At the r²SCAN level, SrMgSn₂Al in I4̄m2 shows an intrinsic resistivity at 300 K of 44 μΩ·cm.

According to GGA-PBEsol, Ta₃MoCo₂ in Fmm2 has an intrinsic resistivity at 300 K of 53 μΩ·cm.

According to r²SCAN, W₃Nb in Pmm2 has an intrinsic resistivity at 300 K of 44 μΩ·cm.

At the GGA-PBEsol level, Ag4CuAl5 in P-6m2 shows an intrinsic resistivity at 300 K of 10 μΩ·cm.

At the GGA-PBEsol level, LaRhSn₃ in I4mm shows an intrinsic resistivity at 300 K of 30 μΩ·cm.

According to r²SCAN, alpha-diplatinum silicide has an intrinsic resistivity at 300 K of 4 μΩ·cm. In experiments on Pt2Si (I4/mmm), the resistivity is 35.2 μΩ cm (film, 295 K, four-point probe).

At the r²SCAN level, CuIn₂ in Fm3̄m shows an intrinsic resistivity at 300 K of 5 μΩ·cm.

According to r²SCAN, TaNbAl in I4mm has an intrinsic resistivity at 300 K of 61 μΩ·cm.

According to GGA-PBEsol, ordered TaW₀.₅Mo₀.₅N₂ in Amm2 has an intrinsic resistivity at 300 K of 25 μΩ·cm.

At the r²SCAN level, Ru₃Rh₂Pt in P3m1 shows an intrinsic resistivity at 300 K of 13 μΩ·cm.

At the GGA-PBEsol level, rock-salt HfN in Fm-3m shows an intrinsic resistivity at 300 K of 11 μΩ·cm. In the lab, it shows a resistivity of 33 μΩ cm (fcc).

At the r²SCAN level, Nb2BSb in P63/mmc shows an intrinsic resistivity at 300 K of 27 μΩ·cm.